We ran HSE03 on La2Mn2O7 [Fd-3m] (on the lattice of Y2Mn2O7) and found that its maximum site-projected spin moment is 2.579 μB.

We ran SCAN on orthorhombic Fe3CoB4 (iron cobalt boride) [Imm2] (uniaxial strain ∥ [100]: +0.5%) and found that its electronic density of states near the Fermi level (within about 0.2 eV) is 0.379 states/eV per atom, its spin polarisation of the electronic states near the Fermi level is -42.08 %, its maximum site-projected spin moment is 1.996 μB, its energy relative to the unstrained structure is 0.247 meV atom⁻¹ and its uniaxial stress σ (positive in tension) is 1.835 GPa.

When NaTiNBr [R3m] (+3% biaxial strain in the (0001) plane, other dimensions held) is calculated with optB86b-vdW (remark: doubtful: the smearing may have much effect on the result), the net spin moment is 0.25 μB/atom.

When orthorhombic VFe2BP [Cmcm] is calculated with PBE, the lattice parameter a is 3.254 Å, the b-axis length is 8.531 Å and the c-axis length is 7.618 Å.

When trigonal ScCoTeSe [P3m1] is calculated with LDA, the electronic density of states near the Fermi level (within about 0.2 eV) is 0.782 states/eV per atom and the ⟨vF⟩ is 2.956 10⁵ m/s.

We ran PBEsol on wurtzite magnesium telluride and found that its Hill-averaged shear modulus GH is 11.11 GPa, its modulus of elasticity (Hill average) is 30.26 GPa, its second-order elastic constant C11 is 52.52 GPa, its second-order elastic constant C12 is 30.88 GPa and its second-order elastic constant C13 is 26.46 GPa.

We ran PBEsol on rhombohedral MgGeN2 (magnesium germanium nitride) [R-3m] and found that its directionally averaged hole effective mass (harmonic mean) is 0.702 m0, its Hill-averaged shear modulus GH is 152.8 GPa, its modulus of elasticity (Hill average) is 364.5 GPa, its second-order elastic constant C11 is 454.1 GPa and its second-order elastic constant C12 is 113.6 GPa.

When orthorhombic HgTlTe (mercury thallium telluride) [Pnma] is calculated with optB88-vdW, the volume per atom is 32.5 Å^3/atom.

When NiAs-type molybdenum mononitride [P63/mmc] is calculated with PBE (remark: doubtful: it includes the strain energy of another functional's geometry), the formation energy from the elements is -0.41 eV atom⁻¹. In experiments on MoN (phase not stated), the formation enthalpy is -17 kcal/mol.

We ran PBE0@PBE on a sheet of Ga3TeSeS (+0.75% biaxial strain in its plane) and found that its calculated electronic band gap is 3.07 eV.

When trigonal InGaPAs [P3m1] (-1.2% (0001) biaxial strain) is calculated with GFN1-xTB (tight binding), the energy relative to the unstrained structure is 2.706 meV atom⁻¹ and the mean in-plane stress (negative in compression) is -1.519 GPa.

We ran LDA on rhombohedral VMn3O8 (vanadium manganese oxide) [R-3m] (uniaxial strain ∥ [11-20]: +2.25%, transverse dimensions constant) and found that its net spin moment is 0.80 μB/atom.

We ran CHGNet 0.3.0 (machine-learned potential) on L10 NiFe [P4/mmm] (+1.8% shear deformation between [110] and [001]) and found that its energy relative to the unstrained structure is 0.606 meV atom⁻¹ and its shear stress is 0.991 GPa.

We ran PBEsol on orthorhombic W3TeO12 [Amm2] and found that its formation energy from the elements is -1.87 eV atom⁻¹.

We ran LDA on Ti2Sn2S7Se [P3m1] (remark: doubtful: it includes the strain energy of another functional's geometry) and found that its formation energy from the elements is -0.92 eV atom⁻¹.

We ran PBE on CrFeSTe [P3m1] and found that its calculated electronic band gap is 0.00 eV.

We ran PBEsol on tetragonal NbP (niobium phosphide) [I41md] (+1.5% (100) biaxial strain, out-of-plane dimension fixed) and found that its mean distance to the closest neighbouring atom is 2.543 Å, its minimum first-shell coordination distance d_min of Nb is 2.540 Å and its longest Nb–neighbour distance in the first coordination sphere is 2.548 Å.

We ran LAK on tetragonal BeSeO4 (beryllium selenate) [I-4] and found that its formation energy from the elements is -1.48 eV atom⁻¹. In the lab, BeSeO4 (phase not stated) shows a formation enthalpy of -1.538 eV/atom (298.15 K).

We ran GW (G0W0 from PBE) on monoclinic AlCl3 (aluminum chloride) [C2/m] (uniaxial strain ∥ [010]: +1%) and found that its calculated electronic band gap is 7.86 eV.

When rhombohedral Pb3CdS4 (lead cadmium sulfide) [R-3m] (+2% (0001) biaxial strain) is calculated with PBE, the calculated smallest direct gap is 0.670 eV.

When monoclinic Pt2Ni2SiGe3 [Pm] (+1.5% (010) biaxial strain) is calculated with r2SCAN, the longest Si–neighbour distance in the first coordination sphere is 2.887 Å and the out-of-plane strain normal to (010) is -1.643 %.

We ran LAK on InGaAl2Sb4 [P1] (P1 order with 50% unlike pairs) (remark: doubtful: it includes the strain energy of another functional's geometry) and found that its formation energy from the elements is -0.25 eV atom⁻¹.

When beta-silicon nitride [P63/m] (+1% (0001) biaxial strain) is calculated with PET-OMat-S+D3(BJ) (machine-learned potential), the energy relative to the unstrained structure is 3.442 meV atom⁻¹ and the mean in-plane stress (negative in compression) is 5.279 GPa.

When hexagonal intermetallic AgInSn2 [P-6m2] is calculated with PBEsol (remark: doubtful), the electronic density of states near the Fermi level (within about 0.2 eV) is 0.430 states/eV per atom.

When rhombohedral SiSn [R3m] (+5.4% shear deformation between [1-100] and [11-20]) is calculated with PBEsol (remark: doubtful), the energy relative to the unstrained structure is 6.508 meV atom⁻¹.

We ran SevenNet-0 (machine-learned potential) on orthorhombic GeSi3 [Imm2] (+0.5% (010) biaxial strain) and found that its volume per atom is 21.4 Å^3/atom.

When tetragonal intermetallic IrRh2Sn [I4/mmm] (uniaxial strain ∥ [001]: +3.6%) is calculated with r2SCAN, the electronic density of states near the Fermi level (within about 0.2 eV) is 1.149 states/eV per atom, the ⟨vF⟩ is 2.344 10⁵ m/s, the energy relative to the unstrained structure is 13.97 meV atom⁻¹ and the uniaxial stress σ (positive in tension) is 8.274 GPa.

We ran PET-OMat-S (machine-learned potential) on trigonal MgCdCo4O6 (magnesium cadmium cobalt oxide) [P3m1] and found that its volume per atom is 13.0 Å^3/atom.

We ran PBE on double perovskite BYNO (uniaxial strain ∥ [111]: +1.5%, transverse dimensions constant) (remark: doubtful) and found that its directionally averaged hole effective mass (harmonic mean) is 1.482 m0.

We ran PET-OMat-S (machine-learned potential) on orthorhombic Ta2AsP [Imm2] (+3% shear deformation between [010] and [100]) and found that its energy relative to the unstrained structure is 8.615 meV atom⁻¹ and its shear stress is 5.424 GPa.

We ran PET-OMat-S (machine-learned potential) on orthorhombic Pb3Se2Te [Immm] (uniaxial strain ∥ [010]: -1.6%) and found that its volume per atom is 31.4 Å^3/atom.

We ran PBEsol on hexagonal SiO2 (silica) [P6222] (at a pressure of 4 GPa) and found that its calculated smallest direct gap is 5.823 eV. When SiO2 (P42/mnm) at ambient pressure is measured, the optical gap is 8.75 eV (single crystal, 290 K, optical absorption threshold).